Simulation summary

Cs2Se3 in Cmc21 / r2SCAN with spin-orbit coupling / bandgap computed using r2SCAN with SOC 1.05 eV
CsK2BiF6 in Pmmm / r2SCAN with spin-orbit coupling / bandgap computed using r2SCAN with SOC 4.41 eV
PbS2Sr in P4/mmm / r2SCAN with spin-orbit coupling / bandgap computed using r2SCAN with SOC 0.39 eV
4H-Se2Sn / r2SCAN with spin-orbit coupling / bandgap computed using r2SCAN with SOC 0.69 eV; vs measured: Se2Sn (1T layered hexagonal (trigonal), P-3m1): band gap = 1.0 eV (optical absorption)
ClGeI2Tl in Cm / r2SCAN with spin-orbit coupling / bandgap computed using r2SCAN with SOC 0.66 eV
HgS3Zn2 in Cmc21 / r2SCAN with spin-orbit coupling / bandgap computed using r2SCAN with SOC 1.51 eV
AuRb3Sn4 in Imm2 / r2SCAN with spin-orbit coupling / bandgap computed using r2SCAN with SOC 0.57 eV
MgGa2Te2Se2 in P1 / r2SCAN with spin-orbit coupling / bandgap computed using r2SCAN with SOC 1.99 eV
I12P4PbZn11 in Pm / r2SCAN with spin-orbit coupling / bandgap computed using r2SCAN with SOC 1.92 eV
BiCuHgS3 in Pc / r2SCAN with spin-orbit coupling / bandgap computed using r2SCAN with SOC 0.47 eV
BiH2Rb3Sn in R3m / r2SCAN with spin-orbit coupling / bandgap computed using r2SCAN with SOC 0.29 eV
AlInP2S8 in P222 / r2SCAN with spin-orbit coupling / bandgap computed using r2SCAN with SOC 2.77 eV
double perovskite Ba2O6ScTa / r2SCAN with spin-orbit coupling / bandgap computed using r2SCAN with SOC 3.56 eV; vs measured: band gap = 4.66 eV (powder, diffuse reflectance)
Ga4GeSiTe2 in I-4 / r2SCAN with spin-orbit coupling / bandgap computed using r2SCAN with SOC 0.82 eV
rhombohedral CsGeBr3 in R3m / r2SCAN with spin-orbit coupling / bandgap computed using r2SCAN with SOC 1.17 eV
chalcopyrite CdGeP2 in I-42d / r2SCAN with spin-orbit coupling / bandgap computed using r2SCAN with SOC 1.24 eV; vs measured: band gap = 1.8 eV (chalcopyrite, 298 K)